DFT results

Compound; Symmetry; Case; Theory; CBM depth below vacuum [eV]; expt.
BaAgBiSe3 (010); P2_1/m, No. 11; 6.4 Å thick; HSE06; 3.3; -
Hf2SnSe6; -; V substituting for Sn in a sheet, 1 in 4; r2SCAN; 5.8; -
CaMnCl4; P2/m, No. 10; 2D form, number of layers: 2; r²SCAN+rVV10; 3.7; -
PbSn2Te3; Immm; (100) surface, 4.5 Å film; PBEsol; 3.7; -
silicon(II) sulfide; Cmc2_1, No. 36; 2D form, 1L; LDA; 4.9; -
Al2SiTe (110); I-42d, No. 122; 18.9 Å thick; PBEsol; 4.4; -
Cs2WO2F4; C2/m; (010) surface, 6.1 Å film; r2SCAN; 2.5; -
tin sesquiselenide (010); Pnma, No. 62; 4.0 Å thick; PBEsol; 4.0; -
YSc2N3 (100); P2_1/m, No. 11; 5.6 Å thick; r2SCAN; 2.7; -
Cs2CdGeTe4 (100); I-42m, No. 121; 9.0 Å thick; HISS+SOC; 3.5; -
Ca2CdSbBi (100); Cmc2_1, No. 36; 4.7 Å thick; HISS; 3.5; -
stannous selenide (110); I4/m, No. 87; 12.1 Å thick; LDA; 4.3; SnSe (orthorhombic (GeS-type, Pnma)): electron affinity = 4.03 eV ((100) face, photoemission plus optical absorption)
CuInS2; Pnma; (110) surface, 9.2 Å film; PBEsol; 4.8; CuInS2 (chalcopyrite, I-42d): electron affinity = 4.04 eV
BeZnS2; Pmc21; (010) surface, 12.5 Å film; LDA; 3.3; -
RhClI2; -; Se substitutional on I in a sheet, 1/16 substitution; LDA; 5.2; -
YHOSe; P21/m; (100) surface, 10.3 Å film; r2SCAN; 2.8; -